DFT results

AsTeSe4 in C2/m, (310) surface; r2SCAN+D4 (remark: perhaps lowered by a distortion); E_surf: 0.20 J/m2
geversite (PtSb2); DFT-HSE06; calculated energy band gap: 0.07 eV; vs experiment: band gap = 0.1 eV (pyrite, indirect, optical absorption)
Ga8RuTa7F48 in P1, No. 1; DFT-r2SCAN (remark: the magnetic order is undecided); net magnetization: 0.05 μB/atom
ordered Mg0.4Cd0.2Zn0.4S in I-4m2, No. 119; DD-RSH-CAM with spin-orbit coupling; calculated energy band gap: 4.17 eV
ordered Mg0.5Cd0.5Te0.5Se0.5 in R3m, No. 160; r2SCAN+rVV10; B0: 45 GPa
Ca2Rh3Al in R-3m, No. 166; DFT-r2SCAN; B0: 115 GPa
Ti5TaC3 in P-3m1, No. 164; DFT-r2SCAN; B0: 153 GPa
CaAl2O4 in P4122; DFT-HSE06; calculated energy band gap: 5.95 eV
NaCo3O6 in C2/m, No. 12; DFT-r2SCAN; formation energy: -1.35 eV atom⁻¹
InV3O9 (1 0 -1) in C2/c, No. 15; DFT-r2SCAN; E_surf: 0.74 J/m2
tetragonal Nb5Ge3; DFT-r2SCAN; B0: 194 GPa
CsCl-type ScPt; DFT-r2SCAN; density ρ: 11.25 g/cm3; cohesive energy per atom: 6.16 eV atom⁻¹; DOS at EF: 0.543 per eV per atom
ZrTaN in P4/nmm; DFT-HSE06; calculated energy band gap: 0.00 eV
Ag8Cd3Zn12BeGa8S32 in P1, No. 1; r2SCANh; atomic volume: 20.9 Å^3/atom
K2Si (20-25) in R-3m, No. 166; r2SCAN+rVV10; E_surf: 0.32 J/m2
Sc3RhO in Cmcm, No. 63; DFT-PBEsol; atomic volume: 15.6 Å^3/atom
KSbTeO6 in P-6c2, No. 188; r2SCAN+rVV10; net magnetization: 0.00 μB/atom
Mg8Cd16OSe15S8 in P1, No. 1; HSEsol; formation energy: -1.00 eV atom⁻¹
A-type Pr2O3 in P-3m1; DFT-r2SCAN; formation energy: -3.58 eV atom⁻¹; vs experiment: formation enthalpy = -1810 kJ/mol (powder, 298 K, solution calorimetry)
Ba3SiS5 (2 0 1) in Pnma, No. 62; r2SCAN+rVV10; E_surf: 0.61 J/m2
YIn3S6 in P2_1/m, No. 11; DD-r2SCANH with spin-orbit coupling; minimum direct energy gap less the fundamental gap with the dielectric-dependent hybrid DD-r²SCANH: 0.19 eV
Ba7Ru16VO48 in P31m, No. 157; DFT-r2SCAN (remark: the magnetic order is undecided); net magnetization: 0.04 μB/atom
Sb2AsSe2 in C2/m, No. 12; r2SCAN+D4; net magnetization: 0.00 μB/atom
hcp Os; DFT-r2SCAN; density ρ: 22.54 g/cm3; cohesive energy per atom: 8.04 eV atom⁻¹; DOS at EF: 0.582 per eV per atom; vs experiment: density = 22.48 g/cm³ (hcp, 298 K), cohesive energy = 8.17 eV per atom (hcp)